formula & symmetry & system & method & average volume per atom [Å^3/atom] & lab value \\
\hline
β-quartz SiO$_{2}$ & - & +3% (0001) biaxial strain & PBEsol & 14.1 & unstrained SiO2 (P6222): volume = 13.23 Å³/atom (diffraction) \\
Hg$_{2}$STe & P3m1 & - & LDA & 29.2 & - \\
CSi$_{2}$ & P3m1 & - & r2SCAN & 12.7 & - \\
SrCaTa2O6 & I-42m & - & PBEsol & 12.6 & - \\